Within MACE-MPA-0 (machine-learned potential), K2PtH6 (No. 225) is found to have a longitudinal speed of sound in a polycrystal of 3.191 km/s, a transverse speed of sound in a polycrystal of 1.643 km/s and an elastic Debye temperature of 222.2 K.
Mo (Im-3m) was studied in EAM (force field), where its longitudinal speed of sound in a polycrystal equals 6.465 km/s, its transverse speed of sound in a polycrystal equals 3.483 km/s and its elastic Debye temperature equals 463.0 K. Experiment gives it a longitudinal speed of sound of 6475 m/s, or 6.475 km/s (293 K), a transverse speed of sound of 3.4 km/s (293 K) and a Debye temperature of 440 K (calorimetric, enriched isotope Mo-100, ac calorimetry).
Within GGA-PBE, CaB6 (No. 221) is found to have a longitudinal speed of sound in a polycrystal of 10.38 km/s, a transverse speed of sound in a polycrystal of 5.901 km/s and an elastic Debye temperature of 900.5 K. Measurements on it find a Debye temperature of 700 K (diffraction, x-ray).
cubic ZrN was studied in SevenNet-l3i5 (machine-learned potential), where its longitudinal speed of sound in a polycrystal equals 7.514 km/s, its transverse speed of sound in a polycrystal equals 4.123 km/s and its elastic Debye temperature equals 593.1 K. In the lab, it shows a Debye temperature of 515 K (calorimetric, heat capacity).
Within DFT-LDA, GaP (F-43m) (on the lattice of InP) is found to have a longitudinal speed of sound in a polycrystal of 4.674 km/s, a transverse speed of sound in a polycrystal of 3.360 km/s and an elastic Debye temperature of 370.5 K. In experiments on unstrained GaP (cubic, F-43m), the Debye temperature is 445 K (300 K).
Within MACE-MPA-0 (machine-learned potential), Rb4VS4 (P-43m) is found to have a longitudinal speed of sound in a polycrystal of 2.235 km/s, a transverse speed of sound in a polycrystal of 1.215 km/s and an elastic Debye temperature of 126.4 K.
Sr2GaVO6 (Fm-3m) was studied in CHGNet 0.3.0 (machine-learned potential), where its longitudinal speed of sound in a polycrystal equals 6.363 km/s, its transverse speed of sound in a polycrystal equals 3.377 km/s and its elastic Debye temperature equals 492.9 K.
AuZn3 (No. 221) was studied in MACE-MPA-0 (machine-learned potential), where its longitudinal speed of sound in a polycrystal equals 3.340 km/s, its transverse speed of sound in a polycrystal equals 1.358 km/s and its elastic Debye temperature equals 184.1 K.
Within GGA-PBE, Au (No. 63) is found to have a longitudinal speed of sound in a polycrystal of 3.019 km/s, a transverse speed of sound in a polycrystal of 1.096 km/s and an elastic Debye temperature of 141.4 K. In the lab, Au (Fm-3m) shows a longitudinal speed of sound of 3.25 km/s (polycrystal). In the lab, Au (phase not stated) shows a transverse speed of sound of 1.2 km/s (293 K, isotropic solid) and a Debye temperature of 165 K (low temperature limit).
Within MACE-MPA-0 (machine-learned potential), CaTaO3 (No. 221) is found to have a longitudinal speed of sound in a polycrystal of 6.259 km/s, a transverse speed of sound in a polycrystal of 2.873 km/s and an elastic Debye temperature of 410.0 K.
Within GGA-PBEsol, coloradoite (HgTe) is found to have a longitudinal speed of sound in a polycrystal of 2.781 km/s, a transverse speed of sound in a polycrystal of 1.346 km/s and an elastic Debye temperature of 138.2 K. Measurements on it find a longitudinal speed of sound of 2.76 km/s (298 K) and a Debye temperature of 142 K (zinc blende, from elastic constants).
Within MEAM (force field), beta-Co is found to have a longitudinal speed of sound in a polycrystal of 5.946 km/s, a transverse speed of sound in a polycrystal of 3.162 km/s and an elastic Debye temperature of 472.2 K. Experiment gives it a Debye temperature of 410 K (cubic). Experiment gives Co (hcp, P63/mmc) a longitudinal speed of sound of 5730 m/s (293 K) and a transverse speed of sound of 3037 m/s (polycrystal).
MnCo2 (No. 227) was studied in PET-OMat-S (machine-learned potential), where its longitudinal speed of sound in a polycrystal equals 5.380 km/s, its transverse speed of sound in a polycrystal equals 2.570 km/s and its elastic Debye temperature equals 372.8 K.
Within PET-OMAD-S (machine-learned potential), Zr5SiN8 (No. 216) is found to have a longitudinal speed of sound in a polycrystal of 7.950 km/s, a transverse speed of sound in a polycrystal of 4.267 km/s and an elastic Debye temperature of 610.9 K.
Cu was studied in GFN1-xTB (tight binding), where its longitudinal speed of sound in a polycrystal equals 3.576 km/s, its transverse speed of sound in a polycrystal equals 1.560 km/s and its elastic Debye temperature equals 217.8 K. In the lab, Cu (Fm-3m) shows a longitudinal speed of sound of 4600 m/s (293 K), a transverse speed of sound of 2260 m/s (mean value) and a Debye temperature of 315 K (fcc, mean value).
TiN (cell parameters taken from ZrN) was studied in PET-OMat-S (machine-learned potential), where its longitudinal speed of sound in a polycrystal equals 6.440 km/s, its transverse speed of sound in a polycrystal equals 3.899 km/s and its elastic Debye temperature equals 558.3 K. When unstrained TiN (rock-salt (B1), Fm-3m) is measured, the Debye temperature is 636 K.
Within GGA-PBEsol, Mn2PtNi (No. 123) (remark: not the ground state) is found to have a longitudinal speed of sound in a polycrystal of 4.661 km/s, a transverse speed of sound in a polycrystal of 2.507 km/s and an elastic Debye temperature of 353.8 K.
rock-salt SnS (Fm-3m) was studied in GGA-PBEsol, where its longitudinal speed of sound in a polycrystal equals 4.489 km/s, its transverse speed of sound in a polycrystal equals 2.517 km/s and its elastic Debye temperature equals 291.0 K. Experiment gives SnS (Pnma) a longitudinal speed of sound of 3715 m/s (ultrasonic pulse echo) and a transverse speed of sound of 1701 m/s, or 1.701 km/s (ultrasonic pulse echo). Experiment gives SnS (orthorhombic, Pnma) a Debye temperature of 270 K (80 K).
LaPtBi (No. 216) (cell parameters taken from LuPtBi) was studied in GGA-PBE, where its longitudinal speed of sound in a polycrystal equals 4.044 km/s, its transverse speed of sound in a polycrystal equals 1.939 km/s and its elastic Debye temperature equals 222.4 K.
Within SevenNet-l3i5 (machine-learned potential), Sc3Tl (No. 221) is found to have a longitudinal speed of sound in a polycrystal of 3.983 km/s, a transverse speed of sound in a polycrystal of 1.792 km/s and an elastic Debye temperature of 211.2 K.
Within Stillinger-Weber (force field), zinc blende CdSe (No. 216) is found to have a longitudinal speed of sound in a polycrystal of 4.072 km/s, a transverse speed of sound in a polycrystal of 2.333 km/s and an elastic Debye temperature of 255.1 K. Measurements on CdSe (P63mc) find a longitudinal speed of sound of 3.63 km/s, a transverse speed of sound of 1.622 km/s (polycrystal, 295 K, ultrasonic pulse-echo) and a Debye temperature of 181 K.
Within DFT-LDA, wurtzite SiGe is found to have a longitudinal speed of sound in a polycrystal of 6.444 km/s, a transverse speed of sound in a polycrystal of 3.910 km/s and an elastic Debye temperature of 469.5 K.
Within PET-OMat-S (machine-learned potential), NiPdSi (No. 216) is found to have a longitudinal speed of sound in a polycrystal of 5.207 km/s, a transverse speed of sound in a polycrystal of 2.158 km/s and an elastic Debye temperature of 300.9 K.
β-LiPb (Pm-3m) was studied in PET-OMAD-S (machine-learned potential), where its longitudinal speed of sound in a polycrystal equals 2.489 km/s, its transverse speed of sound in a polycrystal equals 1.256 km/s and its elastic Debye temperature equals 150.5 K.
Within GGA-PBEsol, B2 YRh is found to have a longitudinal speed of sound in a polycrystal of 4.569 km/s, a transverse speed of sound in a polycrystal of 2.132 km/s and an elastic Debye temperature of 265.9 K.
Within MACE-MPA-0 (machine-learned potential), Sr2HfPbO6 (No. 225) is found to have a longitudinal speed of sound in a polycrystal of 5.753 km/s, a transverse speed of sound in a polycrystal of 3.187 km/s and an elastic Debye temperature of 429.9 K.
Within MACE-MPA-0 (machine-learned potential), TmLi2In (No. 225) (cell parameters taken from TmAu2In) is found to have a longitudinal speed of sound in a polycrystal of 3.399 km/s, a transverse speed of sound in a polycrystal of 2.002 km/s and an elastic Debye temperature of 239.4 K.
B1 CdTe was studied in PET-OMAD-S (machine-learned potential), where its longitudinal speed of sound in a polycrystal equals 3.221 km/s, its transverse speed of sound in a polycrystal equals 1.670 km/s and its elastic Debye temperature equals 185.7 K. In experiments on CdTe (F-43m), the longitudinal speed of sound is 3.08 km/s and the Debye temperature is 158 K (from elastic constants, from measured elastic constants). In experiments on CdTe (zincblende, F-43m), the transverse speed of sound is 1.7 km/s (300 K).
W3Pt (No. 221) (cell parameters taken from Ni3Pt) was studied in MACE-MPA-0 (machine-learned potential), where its longitudinal speed of sound in a polycrystal equals 6.315 km/s, its transverse speed of sound in a polycrystal equals 2.668 km/s and its elastic Debye temperature equals 390.0 K.
antiperovskite Sc3BIn (No. 221) was studied in PET-OMat-S (machine-learned potential), where its longitudinal speed of sound in a polycrystal equals 5.755 km/s, its transverse speed of sound in a polycrystal equals 3.356 km/s and its elastic Debye temperature equals 404.0 K.
Fe3GaC (No. 221) was studied in MACE-MPA-0 (machine-learned potential), where its longitudinal speed of sound in a polycrystal equals 6.881 km/s, its transverse speed of sound in a polycrystal equals 3.709 km/s and its elastic Debye temperature equals 557.6 K.
Within MACE-MPA-0 (machine-learned potential), rock salt TiO is found to have a longitudinal speed of sound in a polycrystal of 7.541 km/s, a transverse speed of sound in a polycrystal of 3.593 km/s and an elastic Debye temperature of 564.9 K. Experimentally, TiO (Fm-3m) has a Debye temperature of 612 K (cubic).